DFT results

## V$_5$C$_2$N$_3$ (space group No. 166)
PBE results
density: 6.019 g/cm³
mean distance to the nearest neighbour: 2.058 Å
lattice constant a: 2.925 Å
lattice constant c: 35.83 Å
mean distance from the V site to its 6 nearest neighbours: 2.068 Å

## BaMnSb$_2$ (space group No. 139), -0.75% uniaxial strain parallel to [110]
MACE-MPA-0 (machine-learned potential) results
volume: 30.7 Å³/atom
expt.: unstrained BaMnSb2 (I4/mmm): volume 31.22 Å³/atom (diffraction)

## Pb2SSe (space group R-3m)
PBEsol results
elastic constant C44: 50.26 GPa
Poisson's ratio (Hill average): 0.264
longitudinal speed of sound in a polycrystal: 3.538 km/s
transverse speed of sound in a polycrystal: 2.003 km/s
elastic Debye temperature: 219.6 K

## demicheleite-(Br) (BiSBr), (100) biaxial strain, ε = -4.5%
PBE+D3(BJ) results
energy relative to the unstrained cell: 24.78 meV/atom
mean in-plane stress, positive in tension: -3.659 GPa

## ordered Al0.5In0.5GaS3 (space group R3), ε_[11-20] = -1.5%, uniaxial
LDA results
computed band gap: 0.96 eV

## Pt2Mo-type VNi2 (space group Immm)
SCAN results
computed band gap: 0.00 eV

## CdO, sheet
PBE results
work function: 4.70 eV

## Mg$_6$O$_5$S (space group No. 10), -0.75% uniaxial strain parallel to [010]
LDA results
mean electron mass: 0.31 m_e

## Cu$_2$FeSnS$_4$ (space group No. 42), [010]–[100] shear strain: +2.25%
r2SCAN results
net moment: 0.00 μB/atom

## Cu$_2$TaNbO$_6$ (space group No. 146), at 6 gigapascals
PBE results
hole mass (harmonic mean over directions): 2.312 m_e

## B2 LaMg (space group No. 221), (110) biaxial strain, ε = -0.5%
PBEsol results
volume: 30.7 Å³/atom
expt.: unstrained LaMg (Pm-3m): volume 31.29 Å³/atom (diffraction)

## BiTeCl (space group No. 186)
LDA results
remark: doubtful
mean electronic relative permittivity: 9.955
long-wavelength refractive index (mean over directions): 3.155

## EuPdRhGe$_2$ (space group No. 129)
PBE+U results
energy of formation: -0.73 eV/atom

## CuInTe$_2$ (space group No. 12), (100) biaxial strain, ε = -0.5%
MACE-MPA-0 (machine-learned potential) results
energy relative to the unstrained cell: 0.206 meV/atom
mean in-plane stress, positive in tension: -0.251 GPa

## AlBN$_2$ (space group No. 115)
MACE-MPA-0 (machine-learned potential) results
volume: 8.1 Å³/atom

## Ca2AsCl (space group P3m1)
PBE results
computed band gap: 1.80 eV